Computed values

crystal & symmetry & measured & method & result \\
\hline
TaAg6Sb & P4/mmm & - & GGA-PBEsol & calculated density 11.08 g/cm^3; nearest-neighbor distance averaged over all atoms 2.872 angstrom; lattice constant a 4.246 angstrom; unit cell dimension c 7.899 angstrom; average distance from the Ag site to its 12 nearest neighbors 2.934 angstrom \\
TiAg & No. 123 & a = 2.902, c = 4.077 Å (diffraction) & r²SCAN & calculated density 7.710 g/cm^3; nearest-neighbor distance averaged over all atoms 2.803 angstrom; lattice constant a 2.803 angstrom; unit cell dimension c 4.270 angstrom; average distance from the Ag site to its 12 nearest neighbors 2.876 angstrom \\
ordered In$_{0.5}$Al$_{0.5}$S & No. 12 & - & r²SCAN+rVV10 & calculated density 3.451 g/cm^3; nearest-neighbor distance averaged over all atoms 2.357 angstrom; lattice constant a 10.40 angstrom; unit-cell edge length b 5.775 angstrom; unit cell dimension c 6.606 angstrom; β angle of the conventional unit cell 92.87 deg \\
FeRuGa & No. 11 & - & GGA-PBEsol & calculated density 9.944 g/cm^3; nearest-neighbor distance averaged over all atoms 2.507 angstrom \\
MoCu$_{3}$ & No. 59 & - & GGA-PBEsol & calculated density 9.567 g/cm^3; nearest-neighbor distance averaged over all atoms 2.518 angstrom; lattice constant a 4.185 angstrom; unit-cell edge length b 5.402 angstrom; unit cell dimension c 4.401 angstrom; average distance from the Cu site to its 12 nearest neighbors 2.600 angstrom \\
Li$_{2}$TlGaSe$_{4}$ & No. 40 & - & GGA-PBEsol & calculated density 5.054 g/cm^3; nearest-neighbor distance averaged over all atoms 2.442 angstrom; lattice constant a 8.417 angstrom; unit-cell edge length b 8.319 angstrom; unit cell dimension c 11.34 angstrom \\
K$_{4}$In$_{4}$Po$_{3}$Te & No. 8 & - & r²SCAN & calculated density 4.893 g/cm^3; nearest-neighbor distance averaged over all atoms 3.182 angstrom; lattice constant a 9.049 angstrom; unit-cell edge length b 10.82 angstrom; unit cell dimension c 9.762 angstrom; β angle of the conventional unit cell 103.4 deg \\
Sc5Rh4Cu & P4/mmm & - & GGA-PBEsol & calculated density 7.112 g/cm^3; nearest-neighbor distance averaged over all atoms 2.766 angstrom; lattice constant a 3.176 angstrom; unit cell dimension c 16.21 angstrom; average distance from the Rh site to its 8 nearest neighbors 2.765 angstrom \\
ZnAl$_{2}$B$_{6}$ & No. 191 & - & r²SCAN & calculated density 3.942 g/cm^3; nearest-neighbor distance averaged over all atoms 1.941 angstrom; lattice constant a 5.220 angstrom; unit cell dimension c 3.288 angstrom; average distance from the Zn site to its 12 nearest neighbors 2.403 angstrom \\
Si$_{3}$O$_{4}$ & No. 55 & - & r²SCAN & calculated density 3.526 g/cm^3; nearest-neighbor distance averaged over all atoms 1.766 angstrom; lattice constant a 6.855 angstrom; unit-cell edge length b 7.833 angstrom; unit cell dimension c 2.601 angstrom; average Si-site bond length (first coordination sphere) 1.878 angstrom \\
NbWTe4 & Cm, #8 & - & r²SCAN+rVV10 & calculated density 8.275 g/cm^3; nearest-neighbor distance averaged over all atoms 2.738 angstrom; lattice constant a 14.03 angstrom; unit-cell edge length b 3.632 angstrom; unit cell dimension c 6.272 angstrom; β angle of the conventional unit cell 98.70 deg \\
Pt$_{2}$NiPdSe$_{8}$ & No. 2 & - & r²SCAN+rVV10 & calculated density 8.260 g/cm^3; nearest-neighbor distance averaged over all atoms 2.451 angstrom; lattice constant a 6.234 angstrom; unit-cell edge length b 6.260 angstrom; unit cell dimension c 7.420 angstrom; average distance from the Se site to its 3 nearest neighbors 2.488 angstrom \\
Pd$_{4}$In$_{2}$SnSb & No. 6 & - & r²SCAN & calculated density 9.590 g/cm^3; nearest-neighbor distance averaged over all atoms 2.673 angstrom; lattice constant a 6.207 angstrom; unit-cell edge length b 3.876 angstrom; unit cell dimension c 6.447 angstrom; β angle of the conventional unit cell 90.08 deg \\
LiYbTe$_{2}$ & No. 123 & - & HSE & calculated density 6.620 g/cm^3; nearest-neighbor distance averaged over all atoms 2.943 angstrom \\
C$_{7}$H$_{5}$ClO$_{2}$ & No. 4 & - & HSE06+D3 & calculated density 1.611 g/cm^3; nearest-neighbor distance averaged over all atoms 1.173 angstrom; lattice constant a 3.904 angstrom; unit-cell edge length b 6.072 angstrom; unit cell dimension c 13.62 angstrom; β angle of the conventional unit cell 88.81 deg \\
NiSbO$_{4}$ & No. 109 & - & r²SCAN & calculated density 6.445 g/cm^3; nearest-neighbor distance averaged over all atoms 1.935 angstrom; lattice constant a 6.474 angstrom; unit cell dimension c 6.010 angstrom; average distance from the Sb site to its 4 nearest neighbors 1.975 angstrom \\
Li2RhO3 & Immm & - & r²SCAN & calculated density 5.248 g/cm^3; nearest-neighbor distance averaged over all atoms 1.958 angstrom; lattice constant a 3.009 angstrom; unit-cell edge length b 3.902 angstrom; unit cell dimension c 8.880 angstrom; average distance from the Rh site to its 6 nearest neighbors 1.999 angstrom \\
SrPbLa2CoTe2O12 & R3 & - & HSE & calculated density 7.115 g/cm^3; nearest-neighbor distance averaged over all atoms 2.053 angstrom; lattice constant a 5.670 angstrom; unit cell dimension c 27.13 angstrom; average distance from the Pb site to its 12 nearest neighbors 2.963 angstrom \\
yttrium monoselenide & No. 186 & - & r²SCAN & calculated density 4.377 g/cm^3; nearest-neighbor distance averaged over all atoms 2.769 angstrom; lattice constant a 4.237 angstrom; unit cell dimension c 8.191 angstrom; shortest distance between yttrium and a neighbouring atom 2.769 angstrom \\
ordered Al$_{0.5}$Ga$_{0.5}$P$_{0.75}$As$_{0.25}$ & No. 156 & - & r²SCAN & calculated density 3.578 g/cm^3; nearest-neighbor distance averaged over all atoms 2.379 angstrom; lattice constant a 3.888 angstrom; unit cell dimension c 12.81 angstrom; average distance from the Al site to its 4 nearest neighbors 2.389 angstrom \\
TiMoCo & No. 44 & - & GGA-PBEsol & calculated density 8.239 g/cm^3; nearest-neighbor distance averaged over all atoms 2.571 angstrom; lattice constant a 2.822 angstrom; unit-cell edge length b 3.237 angstrom; unit cell dimension c 8.945 angstrom; average distance from the Ti site to its 11 nearest neighbors 2.686 angstrom \\
Au3BrI2 & Imm2 & - & GGA-PBEsol & calculated density 8.152 g/cm^3; nearest-neighbor distance averaged over all atoms 2.617 angstrom; lattice constant a 4.517 angstrom; unit-cell edge length b 11.81 angstrom; unit cell dimension c 7.058 angstrom; average distance from the Au site to its 4 nearest neighbors 2.725 angstrom \\
NiRu$_{6}$Al & No. 123 & - & r²SCAN & calculated density 10.85 g/cm^3; nearest-neighbor distance averaged over all atoms 2.607 angstrom; lattice constant a 3.688 angstrom; unit cell dimension c 7.788 angstrom; average distance from the Ru site to its 12 nearest neighbors 2.657 angstrom \\
HgAlInSe$_{2}$Te$_{2}$ & No. 5 & - & HSE & calculated density 5.761 g/cm^3; nearest-neighbor distance averaged over all atoms 2.551 angstrom; lattice constant a 8.444 angstrom; unit-cell edge length b 11.83 angstrom; unit cell dimension c 6.033 angstrom; β angle of the conventional unit cell 133.7 deg \\